Calculated properties

We ran r2SCAN on LaAgZn2 [Pnma] and found that its volume is 21 Å³/atom.
When ordered RhIn₀.₁₂₅Ga₀.₁₂₅Al₀.₇₅ [I4/mmm] is calculated with PET-MAD-S 1.6 (machine-learned potential), the volume is 14 Å³/atom.
Experimentally, BaS3 (P21212) has a volume of 24.16 Å³/atom (diffraction). We ran PBEsol+D3 on BaS3 [Aea2] and found that its volume is 27 Å³/atom.
We ran PBEsol on Hf2Pt3 [I4/mmm] and found that its volume is 17 Å³/atom.
When ordered Mg₀.₅Zn₀.₅O [P4̄m2] is calculated with rigid-ion Morse (force field), the volume is 12 Å³/atom.
When BaCuO4 [P-1] is calculated with WC, the volume is 14 Å³/atom.
We ran MACE-MPA-0 (machine-learned potential) on AlGaP2Te4Se4 [P1] and found that its volume is 31 Å³/atom.
When Be3HgMg2Te6 [Cm] is calculated with MACE-MPA-0 (machine-learned potential), the volume is 29 Å³/atom.
We ran HSE06 on ordered BeSn₀.₅Si₀.₅Sb₂ [I4̄] and found that its volume is 26 Å³/atom.
We ran HSE06 on Mn₂O₈Sn₃ [C2/m] and found that its volume is 13 Å³/atom.
When AgTi₄Zn [P4/mmm] is calculated with PBEsol, the volume is 16 Å³/atom.
When AuO₂Sb [R3̄m] is calculated with PBEsol, the volume is 17 Å³/atom.
When Ge6Si5C [Cm] is calculated with PET-OMat-S (machine-learned potential), the volume is 20 Å³/atom.
When Ag₈In₃ [C2/m] is calculated with r²SCAN+D3(BJ)-ATM, the volume is 18 Å³/atom.
When Ga₆Sr [P4/mmm] is calculated with MACE-MPA-0 (machine-learned potential), the volume is 21 Å³/atom.
We ran r2SCAN on HfLu₃N₄Sc [Cm] and found that its volume is 14 Å³/atom.
When AlLu₃N [Pm3̄m] is calculated with MACE-MPA-0 (machine-learned potential), the volume is 20 Å³/atom.
When Co₃Ga₂Zn [P4/mmm] is calculated with PBEsol, the volume is 11 Å³/atom.
When C₂CrFeNa₆O₁₄Si₂ [Pm] is calculated with r2SCAN (remark: not the ground state), the volume is 11 Å³/atom.
When ZrVCu2Ga4 [P4mm] is calculated with HSE06 (remark: doubtful: the cells may be in different spin or electronic states, so their differences needn't come from the stated change), the volume is 15 Å³/atom.
We ran PBEsol on WTiSiGe3 [C2] and found that its volume is 15 Å³/atom.
We ran PBEsol on MoTaW₅ [Fmm2] and found that its volume is 16 Å³/atom.
We ran MACE-MPA-0 (machine-learned potential) on O₅Sc₆ [C2/m] and found that its volume is 13 Å³/atom.
When AgI₂Rb [I4̄m2] is calculated with r2SCAN, the volume is 39 Å³/atom.
We ran PBEsol on GePtTa [P2₁/m] and found that its volume is 16 Å³/atom.
We ran HSE06 on GaAl2PSb2 [Imm2] and found that its volume is 26 Å³/atom.
We ran SevenNet-0 (machine-learned potential) on Rh₄Ru [I4/m] and found that its volume is 14 Å³/atom.
We ran vdW-DF3-opt2 on Ca₃GeN₃ [R3̄] and found that its volume is 16 Å³/atom.
We ran r²SCAN+rVV10 on MoSeTe₃Ti [C2/m] and found that its volume is 25 Å³/atom.
We ran SevenNet-l3i5 (machine-learned potential) on As₂BaNiZn [I4̄m2] and found that its volume is 21 Å³/atom.
When FeLuNO [P4/mmm] is calculated with PET-OMat-S (machine-learned potential), the volume is 12 Å³/atom.
When Cu₄NiRh [P4/mmm] is calculated with MACE-MPA-0 (machine-learned potential), the volume is 12 Å³/atom.